Simulation summary

crystal, symmetry, case, method, remark, magnetization M [μB/atom], experiment
Mn2Rh3Ge, P-3m1, -, r2SCAN, -, 1.5, -
BaCoO₂, "Cmme, no. 67", -, AM05, -, 0.0, -
VBr3, C2/m, spins alternating (001) planes, SOGGA11, -, 0.0, -
FeMnAl₂, "P4/mmm, no. 123", -, LDA, -, 0.6, "FeMnAl2 (alloy, Pm-3m): saturation moment per atom = 0.4725 μB (5 K, vibrating sample magnetometry)"
FeRhPdMn, "I4̄m2, no. 119", pressurized to 6 GPa, r2SCAN, doubtful: it relaxed to a cell whose proportions differ from the given one's by over 8%, 0.1, -
CeSF, P63/mmc, -, PBEsol, -, 0.3, -
FePb, P6/mmm, spins up-up-down, optPBE-vdW, -, 0.3, -
CrAu₃, "P6₃/mmc, no. 194", "two-up, two-down spin sequence", rMS-RPBEl, -, 0.0, -
Hf₃RhCo₄Ir₄, "P2/m, no. 10", -, HSE06, -, 0.7, -
C14H24N2NiO15P4, C2/c, at 4 GPa, rVV10, -, 0.0, -
NiCo2Cu2Al, Imm2, on the lattice of IrCo2Cu2Al, r2SCAN, -, 0.6, -
CoAu₅In₂, "Pmm2, no. 25", -, PBEsol, -, 0.2, -
PrAgAl3, I4mm, -0.75% biaxial strain in the (100) plane, PBEsol+U, -, 0.4, -
MnCu₁₄Ge, "P4/mmm, no. 123", -, optB88-vdW, -, 0.2, -
Fe₂P₂O₇, "C2/m, no. 12", -, PBEsol, -, 0.7, -
K₂HfRuO₆, "Fm3̄m, no. 225", -, PBEsol, -, 0.0, -
Co₂AgAl₃, "P3m1, no. 156", -, PBEsol, -, 0.5, -
CrPd₈, "I4/mmm, no. 139", antiferromagnetic order between adjacent (001) planes, HSE06, -, 0.0, -
Co₂InAg₃Cu₄, "Amm2, no. 38", -, WC, -, 0.3, -
FeCo₃Au₃, "Cm, no. 8", +1.5% [100] uniaxial strain, PBEsol, -, 1.1, -
UTi2O6, C2/m, -, PBEsol, -, 0.2, -
NbMn₈Fe₃, "P3m1, no. 156", -, r2SCAN, doubtful: it relaxed to a cell whose proportions differ from the given one's by over 8%, 1.7, -
TiV₃Te₈, "R3̄m, no. 166", UUD spin structure, LDA, -, 0.1, -
Co₄Pt₄Ni, "I4/mmm, no. 139", -, HSE12s, -, 1.2, -
C14H24CoN2O15P4, C2/c, -, PBEsol+SOC, "doubtful: the run may have ended in a false, metastable or unconverged electronic or spin state", 0.0, -
Cs₂LiMnCl₆, "Fm3̄m, no. 225", -, r2SCAN, -, 0.4, -
Ru₂Co₄Ag, "R3m, no. 160", -, optPBE-vdW, -, 0.8, -
Fe4Pt4Ni, I4/mmm, at 8 GPa, r2SCAN, -, 1.6, -
BaNiO₂, "P3₁21, no. 152", parallel magnetic moments, PBEsol, doubtful, 0.5, -
MnZnCr₃AlSe₈, "R3m, no. 160", -, HSE06, -, 1.0, -
MnCuSn, "I4mm, no. 107", pressurized to 8 GPa, HSE06, -, 1.3, -
AmOCl, P4/nmm, -, PBEsol, -, 2.0, -